Compound  Symmetry  Case  Theory  Remark  V/N [Å³ per atom]  experimental value
orthorhombic trizinc dinitride  Fmmm, orthorhombic  -  DFT (PBEsol)  doubtful: it relaxed to a cell whose proportions differ from the given one's by over 8%  11.5  -
Ga3AlSe3S  P3m1  at 3 GPa  PBEsol+D3(BJ)  -  21.2  -
Mo3AlC2 MAX phase  -  -  hybrid DFT (HSE06)  -  12.2  -
Cd2ZnSe2Te  I-4m2  -  Stillinger-Weber (force field)  -  27.8  -
tetragonal VMnFeMg  P4/nmm, tetragonal  -  r2SCAN+rVV10  doubtful  14.9  -
cubic Sr2FeMoSe6  Fm-3m, cubic  -  AM05  -  24.0  -
orthorhombic VNi3Se4  Imm2, orthorhombic  -  DFT (PBEsol)  -  18.4  -
rhombohedral CsCrTe2  R3m, rhombohedral  -  DFT (LDA)  -  29.7  -
hexagonal W2MoSe6  P-6m2, hexagonal  under biaxial strain of -1.5% in the (0001) plane  HSE06+D3  -  20.3  -
cubic Rh3Co  Pm-3m, cubic  uniaxial strain ε = +1.5% along [110]  DFT (PBEsol)  -  13.0  -
hexagonal tungsten mononitride  P-6m2, hexagonal  -  CHGNet 0.3.0 (machine-learned potential)  -  10.4  volume = 10.23 Å³/atom (diffraction)
orthorhombic PbSn2ZnTe4  Pmm2, orthorhombic  -  DFT (r2SCAN)  -  32.0  -
cubic V3Mo5  Im-3m, cubic  -  DFT (PBEsol)  -  14.4  -
Fe3Pd4  R3  -  EAM (force field)  -  13.5  -
hexagonal InGaS3  P63/mmc, hexagonal  -  DFT (PBEsol)  -  20.9  -
Sc2Ag2Cu2InSn  P-4m2  -  r2SCAN+SOC  -  17.7  -